Calculated properties

MnCo$_3$B$_4$ (manganese cobalt boride) (#6) by DFT (r2SCAN) => relative change in magnetic moment per unit volumetric strain, (dM/M)/(dV/V) 3.79, K 264 GPa
Ni-Ir compound NiIr$_2$ (#63) by DFT (r2SCAN) => magnitude of the Ni spin magnetic moment with spin-orbit coupling 0.17 μ_B
Hg-In-Bi compound HgIn$_2$Bi (#225) by r²SCAN+rVV10 => interband part of Im ε(ω) at a photon energy of 3 eV 16, interband part of Im ε(ω) at a photon energy of 5 eV 2.0
K$_6$NbAs$_3$O (#198) by r²SCAN+rVV10 => atomic volume 30.0 Å³/atom [observed: volume 30.59 Å³/atom (293 K, diffraction)]
Sr$_2$GaSbO$_6$ (#14) by hybrid DFT (HSE06) => computed electronic band gap 3.25 eV [observed: Sr2GaSbO6 (I4/m): band gap 3.52 eV (powder, 295 K, diffuse reflectance)]
Ti-V-Mn compound Ti$_3$V$_2$Mn$_3$ (#71) by DFT (r2SCAN) => atomic volume 13.6 Å³/atom
C15H17NO2 (P21) by r²SCAN+rVV10 => atomic volume 8.6 Å³/atom
Y2ZnNiO6 (R-3) by r²SCAN+U shifted to the HSE06 gap => refractive index for 589 nm light polarised normal to the c axis 2.86, c-axis refractive index at 589 nm 2.83
LiIn2PaS6 (R3) by DFT (r2SCAN) => hole effective mass in the ab plane 2.0 m0, c-axis hole effective mass 2.8 m0
FePt3 (P63/mmc) by DFT (r2SCAN) => Fermi-level DOS including spin-orbit effects 0.65 per eV per atom, atomisation energy per atom including spin-orbit effects 5.24 eV/atom
NaUO$_2$Br$_2$ (#38) by r²SCAN+U => effective mass of electrons along the crystallographic a axis 8.1 m0, m$_e$* along b 8.5 m0, electron effective mass along c 11 m0
Sr-La-Al compound SrLa$_4$Al$_5$ (#123) by DFT (r2SCAN) (remark: metallic, and in good metals electrons carry most of the heat) => ratio of bulk modulus to shear modulus 1.69, v$_l$ 4.23 km/s, sound velocity v$_T$ (shear mode) 2.43 km/s, mean sound velocity v$_m$ 2.70 km/s, Debye temperature θ$_D$ 264 K, lower limit of lattice thermal conductivity 0.54 W m-1 K-1